Calculations on Ga$_{3}$AlPAs$_{3}$ (No. 160) (biaxially strained by +1.2% in the (11-20) plane) with AK13 yield a calculated smallest valence-to-conduction band gap at the same k-point of 1.622 eV. Calculations on Sn7C (Cm) with DFT-HSE06 yield a volume of 29.4 A^3/atom. Experimentally, Ni0.5Mn0.5Al (alloy, Pm-3m) has a saturation moment per atom of 0.385 μB (4 K, vibrating sample magnetometry). Calculations on MnNiAl$_{2}$ (No. 65) with DFT-PBEsol yield a total magnetic moment per atom of 0.52 μ_B/atom. Calculations on ordered WSe0.5S0.5Te (Pm, #6) with HISS yield a calculated energy band gap of 1.00 eV. With DFT-r2SCAN, we obtain for ScAuIn$_{5}$ (No. 123) a resistivity ρ at 300 K of 30.1 μΩ-cm. Calculations on K$_{2}$YO$_{6}$I (No. 225) with r2SCAN+D3(BJ)-ATM yield an ε(0) of 12.1. With sX-LDA, we obtain for PbAs$_{2}$Te$_{4}$ (No. 166) a calculated smallest valence-to-conduction band gap at the same k-point of 0.696 eV. With rigid-ion Morse (force field), we obtain for Sr$_{2}$MnO$_{3}$ (No. 71) (uniaxial strain ε = +0.5% along [010]) (remark: doubtful: it relaxed to a cell whose proportions differ from the given one's by over 8%) a volume of 15.6 A^3/atom. Calculations on scrutinyite (lead dioxide) (applied [001]–[100] shear of +3.6%) with DFT-HSE06 yield a calculated smallest valence-to-conduction band gap at the same k-point of 0.381 eV, an energy relative to the unstrained structure of 3.179 meV atom⁻¹ and a τ$_{shear}$ of 2.103 GPa. Calculations on zinc oxide (No. 186) (biaxially strained by -1% in the (11-20) plane) with DFT-PBEsol yield an energy relative to the unstrained structure of 1.327 meV atom⁻¹ and an average in-plane stress (tensile positive) of -1.777 GPa. With PET-OMAD-S (machine-learned potential), we obtain for SrCd$_{2}$SnSi (No. 107) (remark: without LO-TO splitting) a highest phonon wavenumber at q = 0 (without LO–TO splitting) of 307 cm-1. With DFT-r2SCAN, we obtain for WNi$_{3}$Zn$_{2}$ (No. 123) an out-of-plane (c-axis) ρλ product of 12.21 10⁻¹⁶ Ω m².